DFT results

With rev-vdW-DF2, we obtain for PdO$_2$F$_5$ in P1, #1 ([001] axis strained by +2.4%, remaining dimensions unchanged) (remark: doubtful: this method may have relaxed the cell to another structure than the given one) a density of electronic states g(E) within roughly 0.2 eV on either side of the Fermi level of 0.788 states/eV per atom, a strain energy per atom of 1.426 meV atom⁻¹ and a σ$_{uniaxial}$ (tensile > 0) of 0.949 GPa. With MACE-MPA-0 (machine-learned potential), we obtain for Ca2MgHgBi4 in I-4m2 (remark: without LO-TO splitting) a highest optical phonon frequency at Γ of 196 1/cm. Calculations on Sr$_2$CrTaO$_6$ in P4/mbm, #127 with HSE06 (remark: not the ground state) yield a calculated band-gap energy of 2.00 eV. Calculations on Cd$_2$Hg$_3$S$_2$Te$_3$ in Imm2, #44 (external pressure of 4.5 GPa) with PBEsol yield a density of electronic states g(E) within roughly 0.2 eV on either side of the Fermi level of 0.365 states/eV per atom. Calculations on ZrTa$_3$C$_4$ in Pm$\bar{3}$m, #221 with HSE06 yield an atomic volume of 11.4 Å^3/atom. Calculations on chalcopyrite CdSiAs$_2$ (external pressure of 4 GPa) with HSE06 yield a dilatation ΔV/V of -5.019 %. With PBEsol, we obtain for Co$_5$NiO$_8$ in F$\bar{4}$3m, #216 (remark: doubtful: the cell isn't fully relaxed) a density of electronic states g(E) within roughly 0.4 eV on either side of the Fermi level of 0.610 states/eV per atom, a spin polarization ratio near the Fermi energy of -49.67 % and a largest local magnetic moment (spin contribution) of 2.287 Bohr magnetons. With PBEsol, we obtain for Ag$_8$Sn in I4/mmm, #139 (remark: without LO-TO splitting) a highest optical phonon frequency at Γ of 150 1/cm. With HSE06, we obtain for ZnIn$_2$Se$_4$ in P$\bar{4}$2m, #111 a calculated direct band gap of 1.846 eV, a hole conductivity effective mass (directional harmonic mean) of 0.356 mₑ, a Hill shear modulus of 20.92 GPa, a Young's modulus E in the Hill approximation of 52.88 GPa, an elastic constant C$_{11}$ of 54.96 GPa and an elastic constant C$_{12}$ of 30.38 GPa. As measured, ZnIn2Se4 (alloy, I-42m) has a smallest direct gap of 1.82 eV. With PBEsol, we obtain for Lu$_4$AsTe$_3$ in Cmmm, #65 a calculated band-gap energy of 0.00 eV. Calculations on TiSiO$_4$ in Cmmm, #65 with PBE0 yield a calculated direct band gap of 3.343 eV. With LDA, we obtain for SnVMoS$_6$ in P3m1, #156 (external pressure of 4 GPa) a magnetic moment per atom of 0.00 μ_B/atom.